DFT results

## MnP-type CoP
AM05 results
density of states within about 0.2 eV of the Fermi energy: 0.511 states/eV per atom

## MnCoSn2O6 [R3], -3% biaxial strain in the (0001) plane
PBE results
remark: not the ground state
perpendicular strain ε<sub>⊥</sub> along the (0001) normal: 3.297 %

## Ca1 O6 Pb1 Sn2 [P4/mmm]
PBE results
calculated band-gap energy: 1.72 eV

## zinc-blende CuO
PBEsol results
bulk elastic modulus: 159 GPa

## trigonal Mg<sub>3</sub>As<sub>2</sub>, ε<sub>biax</sub> = +1% in the (10-10) plane
PBEsol results
length of lattice vector c: 6.744 angstrom
mass density: 3.481 g/cm^3
mean nearest-neighbor separation: 2.659 angstrom
minimum first-shell coordination distance d<sub>min</sub> of Mg: 2.607 angstrom
longest center-to-vertex distance in the Mg coordination polyhedron: 2.933 angstrom
perpendicular strain ε<sub>⊥</sub> along the (10-10) normal: -0.834 %
experiment: unstrained Mg3As2 (La2O3 type, P-3m1): a = 4.264, c = 6.738 Å; unstrained Mg3As2 (phase not stated): density 3.15 g/cm³ (298 K)

## CrB-type ZrNi
EAM (force field) results
remark: doubtful: it relaxed to a cell whose proportions differ from the given one's by over 8%
atomic volume: 15.8 A^3/atom
experiment: volume 16.65 Å³/atom (diffraction)

## Bi4 Se3 Te3 [Pm]
PBE+D3 results
remark: doubtful
direction-averaged hole mass m<sub>h</sub> (harmonic mean): 0.343 m_e

## Cd1 Hg1 S2 [P-4m2]
Stillinger-Weber (force field) results
single-crystal elastic constant C44: 37.44 GPa
Poisson's ratio from the Hill-averaged bulk and shear moduli: 0.286
longitudinal wave velocity of the polycrystalline aggregate: 4.147 km/s
transverse sound velocity v<sub>t</sub> of the polycrystalline aggregate: 2.272 km/s
Debye temperature (elastic): 258.0 K

## Au1 Cu3 Sn4 [P2/m]
PBE results
density of states within about 0.2 eV of the Fermi energy: 0.319 states/eV per atom

## N2 S1 Se1 Ti1 [I-4m2]
r2SCAN results
density of states within about 0.2 eV of the Fermi energy: 0.596 states/eV per atom

## Al1 Bi2 Fe1 O6 [R3], under uniaxial strain of +3% in the [0001] direction
LDA+U results
effective mass of electrons: 3.11 m_e

## Ge1 Sn1 [R3m]
MACE-MPA-0 (machine-learned potential) results
formation energy per atom: 0.08 eV atom⁻¹

## Ag1 Au1 Cl2 [R3m]
PBEsol results
atomic volume: 23.1 A^3/atom

## Pb2SnHfO6 [R3m]
PBE results
formation energy per atom: -1.91 eV atom⁻¹

## Hg1 Ni3 O4 [Pm-3n]
PBEsol results
calculated band-gap energy: 0.00 eV

## Cu1 Hg2 P1 [Cmcm]
PBE results
remark: doubtful: it includes the strain energy of another functional's geometry
formation energy per atom: 0.23 eV atom⁻¹

## Ca1 In2 Si2 [P4mm]
PET-OMat-S (machine-learned potential) results
atomic volume: 28.5 A^3/atom

## Cl9 Rb3 Sb2 [P321]
PET-OMAD-S (machine-learned potential) results
atomic volume: 32.1 A^3/atom

## TiMo2SiC4 [P3m1], P3m1 order with 20% unlike pairs
PBEsol results
density of states within about 0.4 eV of the Fermi energy: 0.281 states/eV per atom

## Ba3CoRhO6 [C2/c]
PBE+U results
maximum spin magnetic moment on a single atom: 2.630 μB

## orthorhombic SiSe<sub>2</sub> [Ibam], ε<sub>biax</sub> = +1.5% in the (001) plane
GW (G0W0@PBE) results
calculated band-gap energy: 3.30 eV
experiment: unstrained SiSe2 (phase not stated): band gap 2.4 eV

## Ca2 Cd1 Cl8 Sn1 [P4mm]
LDA results
direction-averaged hole mass m<sub>h</sub> (harmonic mean): 3.040 m_e

## Al1 Ba2 O6 Ta1 [Fm-3m]
PBE results
bulk elastic modulus: 160 GPa

## As1 C1 Cr3 [Cmcm]
PBE results
magnetic moment: 0.00 μB/atom